First-principles data

[DFT-LDA] Cd3In2GeO8 (space group Cm), uniaxially strained by -2% along [100]: theoretical band-gap energy = 0.33 eV
[DFT (PBE)] Ir2NiCu (space group I4/mmm): theoretical band-gap energy = 0.00 eV
[revPBE+D3(BJ)] In3GaSe2S2 (space group P3m1), -1.5% equibiaxial strain in (0001): theoretical band-gap energy = 0.87 eV
[DFT (PBEsol)] MnFeSb (space group P4/nmm): theoretical band-gap energy = 0.00 eV
[DFT (PBE)] α-silicon nitride, +0.8% equibiaxial strain in (10-10): theoretical band-gap energy = 4.68 eV; vs experiment: unstrained Si3N4 (P31c): optical gap = 5.6 eV (powder, diffuse reflectance edge)
[r2SCAN meta-GGA] Ca2NCl (space group R-3m), -3% uniaxial strain along [0001]: theoretical band-gap energy = 2.60 eV
[HSE06 hybrid DFT] In2PI (space group P-6m2), under 4 GPa: theoretical band-gap energy = 0.00 eV
[DFT (PBEsol)] Hf3TiO8 (space group P-4m2): theoretical band-gap energy = 2.22 eV
[PBE+D3(BJ)] TiSn3S2Se6 (space group P3m1), under 3 GPa: theoretical band-gap energy = 0.00 eV
[HSE06 hybrid DFT] niobium dioxide (space group Pa-3): theoretical band-gap energy = 0.00 eV; vs experiment: NbO2 (I41/a): band gap = 0.88 eV
[DFT-LDA] SiGe (space group R-3m): theoretical band-gap energy = 0.40 eV; vs experiment: Si0.5Ge0.5 (alloy, amorphous): optical gap = 1.43 eV (film, hydrogenated a-Si,Ge:H, about 50 at.% Ge, magnetron sputtered, Tauc plot)
[r2SCAN meta-GGA] CdHgSe2 (space group R3m) (remark: doubtful: so small a gap may close between the k-points): theoretical band-gap energy = 0.03 eV
[MS2] titanium monoboride (space group Pnma): theoretical band-gap energy = 0.00 eV; vs experiment: band gap = 0 eV (a metal, no gap)
[HSE06@PBE] HfZr2SiO8 (space group I-4), under 15 GPa: theoretical band-gap energy = 6.25 eV
[DFT (PBE)] Hf2ZrCN2 (space group Pm): theoretical band-gap energy = 0.00 eV
[LDA (VWN)] HgP4 (space group P2_1/c): theoretical band-gap energy = 0.54 eV
[PBE+D3(BJ)] V2WMoS8 (space group Pmm2), +3% equibiaxial strain in (010): theoretical band-gap energy = 0.00 eV
[HSE06 hybrid DFT] aluminum phosphate (space group I-42m): theoretical band-gap energy = 6.81 eV; vs experiment: AlPO4 (phase not stated): optical gap = 8.1 eV
[MS2] GeSi2O6 (space group C222), -1.6% equibiaxial strain in (010): theoretical band-gap energy = 4.84 eV
[BLYP] Si2CN4 (space group Aea2), +2% equibiaxial strain in (001): theoretical band-gap energy = 4.43 eV
[r2SCAN meta-GGA] lead titanate (space group Amm2): theoretical band-gap energy = 2.30 eV
[GFN1-xTB (tight binding)] Si4C3Ge (space group P3m1), under 3 GPa: theoretical band-gap energy = 0.00 eV
[HSE06@PBE] Pb2MoWO8 (space group I-4): theoretical band-gap energy = 4.02 eV
[GW (G0W0@PBE)] 6H-SiC (space group P63mc): theoretical band-gap energy = 2.87 eV; vs experiment: band gap = 3.05 eV (6H)
[LDA+SOC] WMo2Al (space group Ama2): theoretical band-gap energy = 0.00 eV
[HSE06 hybrid DFT] HfSTe, 2D form: theoretical band-gap energy = 0.17 eV
[SCAN] TiNbAl2 (space group P3m1): theoretical band-gap energy = 0.00 eV
[AM05] calcium titanate (space group R3m): theoretical band-gap energy = 2.25 eV; vs experiment: CaTiO3 (Pnma): band gap = 3.4 eV (ceramic, approximate)
[PBE0@PBE] Na3BrI2 (space group P-3m1), +1% biaxial strain in the (0001) plane: theoretical band-gap energy = 5.06 eV
[DFT-LDA] PbHgTe2 (space group R3m): theoretical band-gap energy = 0.18 eV
[HSE06 hybrid DFT] potassium hexabromotellurate (space group Fm-3m), under 2 GPa: theoretical band-gap energy = 2.34 eV; vs experiment: K2TeBr6 (P21/c) at ambient pressure: optical gap = 2.17 eV (optical)
[DFT-LDA] cubic aluminum phosphide, +0.8% equibiaxial strain in (001): theoretical band-gap energy = 1.41 eV; vs experiment: unstrained AlP (zincblende, F-43m): band gap = 2.4 eV (indirect)